{"compound": "BaGe4O9", "space_group": "P321", "system": "-1.6% equibiaxial strain in (11-20)", "method": "HSE06", "computed smallest direct gap [eV]": 5.279}
{"compound": "C8H12N4", "space_group": "P-1", "system": "uniaxially strained by -1.2% along [001]", "method": "r2SCAN+D3(BJ)", "computed smallest direct gap [eV]": 3.467}
{"compound": "BeCd6Te7", "space_group": "R3", "method": "r2SCAN-L", "computed smallest direct gap [eV]": 1.284}
{"compound": "Zn2MgO3", "space_group": "I-4m2", "system": "+2% biaxial strain in (110), no Poisson relaxation", "observed": "Zn2MgO3 (alloy, P63mc): band gap = 3.99 eV (film, optical transmission)", "method": "GW (G0W0 from PBEsol)", "computed smallest direct gap [eV]": 2.789}
{"compound": "FeSbTe", "space_group": "P21/c", "system": "+2.25% strain along the [100] axis, no transverse cell relaxation", "method": "HSE06", "computed smallest direct gap [eV]": 0.981, "hole mass (harmonic mean over directions) [m_e]": 0.443, "energy relative to the unstrained cell [meV/atom]": 6.739, "uniaxial stress, positive in tension [GPa]": 4.797}
{"compound": "ZrCs2Br5Cl", "space_group": "I4mm", "method": "DD-RSH-CAM", "computed smallest direct gap [eV]": 5.615}
{"compound": "LiGeBiSe3", "space_group": "P3m1", "method": "HSE06", "computed smallest direct gap [eV]": 1.375, "shear modulus (Hill average) [GPa]": 16.74, "Young's modulus (Hill average) [GPa]": 43.98, "elastic constant C11 [GPa]": 85.94, "elastic constant C12 [GPa]": 28.91, "elastic constant C13 [GPa]": 20.97}
{"compound": "ordered Ga0.5Al0.5As0.75Sb0.25", "space_group": "R3m", "method": "HSE06", "computed smallest direct gap [eV]": 0.741}
{"compound": "YAl2N3", "space_group": "Amm2", "method": "HSE06", "computed smallest direct gap [eV]": 2.327}
{"compound": "Al2SSe2", "space_group": "Cc", "system": "+0.5% uniaxial strain along [001]", "method": "r²SCAN", "computed smallest direct gap [eV]": 3.257}
{"compound": "ordered Mg0.2Zn0.8S0.2Se0.8", "space_group": "R3m", "method": "GGA-PBEsol", "computed smallest direct gap [eV]": 1.382}
{"compound": "InNaO2", "space_group": "R-3m", "system": "uniaxially strained by -2.4% along [1-100]", "observed": "unstrained InNaO2 (R-3m): band gap = 3.9 eV (powder)", "method": "r2SCAN0", "computed smallest direct gap [eV]": 4.808}
{"compound": "C2H2N6O4", "space_group": "P21/c", "method": "DD-RSH-CAM", "computed smallest direct gap [eV]": 7.396}
{"compound": "GaSbO4", "space_group": "P2/c", "method": "SCAN+rVV10", "computed smallest direct gap [eV]": 2.105}
{"compound": "InAl3PSb3", "space_group": "R3m", "method": "GGA-PBEsol", "computed smallest direct gap [eV]": 0.247}
{"compound": "fcc Ar", "space_group": "Fm-3m", "system": "4 GPa", "observed": "Ar (solid, Fm-3m) at ambient pressure: band gap = 14.16 eV (4.2 K, exciton absorption series limit)", "method": "B1WC", "computed smallest direct gap [eV]": 10.65}